First-principles data

* alpha-O [C2/m], at 4.5 GPa: mBJ electron effective mass 2.01 electron masses
* CaSnN2 [P4/nmm]: HSE06 calculated smallest direct gap 2.276 eV, median energy of the optical transitions 7.280 eV; vs experimental value: CaSnN2 (R-3m): band gap = 2.3 eV (UV-vis diffuse reflectance)